Calculated properties

Formula & Space group & System & Method & Remark & Result & observed \\
\hline
Li2NbSe2 & P-4m2 & +0.8% isotropic strain within the (001) plane & MACE-MPA-0 (machine-learned potential) & doubtful: it relaxed to a cell whose proportions differ from the given one's by over 8% & average volume per atom 21 Å3/atom & - \\
ordered Zr0.25Ti0.75O2 & P-4m2 & at 12 GPa & PBE & - & change in cell volume -6.173 % & - \\
Bi2Sb4Te9 & P-3m1 & -1.5% isotropic strain within the (0001) plane & r²SCAN+D3(BJ) & - & perpendicular strain ε_⊥ along the (0001) normal 1.711 % & - \\
CuInSn & P3m1 & - & PBE & - & heat of formation 0.1 eV per atom & - \\
HfIrSi2 & Pmn21 & - & r2SCAN & - & calculated bandgap energy 0.0 eV & - \\
B2 rhodium aluminide & - & - & LDA & - & incompressibility 226 GPa & - \\
C4Si4SnTi & P3m1 & - & PBE & - & average volume per atom 13 Å3/atom & - \\
Cl6PtRb2Zn & P-3m1 & - & HSE06 & doubtful: a missing or small moment may come from starting with too little spin, or none & calculated bandgap energy 0.0 eV & - \\
CoGe2Ni3Si2 & Pm & -2.25% isotropic strain within the (001) plane & PBE & - & lattice parameter a 5.192 Å; b lattice parameter 3.240 Å; cell length c 5.971 Å; calculated density 7.216 g/cm3; mean NN distance 2.298 Å; distance from germanium to the closest atom in its first coordination shell 2.315 Å & - \\
spinel cadmium gallium oxide & Fd-3m & - & PBE & - & calculated bandgap energy 1.6 eV & band gap 3.5 eV (powder, diffuse reflectance) \\
HfTaC2 & R-3m & - & PET-OMAD-S (machine-learned potential) & - & average volume per atom 12 Å3/atom & - \\
CdMg2Pb & F-43m & - & r2SCAN & - & heat of formation 0.1 eV per atom & - \\
SnGeS2 & Pmc21 & - & rev-vdW-DF2 & - & calculated smallest direct gap 1.204 eV & - \\
scheelite-type zirconium orthogermanate & - & - & LDA & - & calculated bandgap energy 3.8 eV & - \\
B7Hf6Ta & C2/m & lattice parameters set to Hf6TaC7 values & RPBE & - & electronic DOS in a window of about ±0.4 eV centered on the Fermi energy 0.433 states/eV per atom & - \\
Al2GaN3 & C222 & +2% isotropic strain within the (100) plane & PBEsol & - & average volume per atom 11 Å3/atom & - \\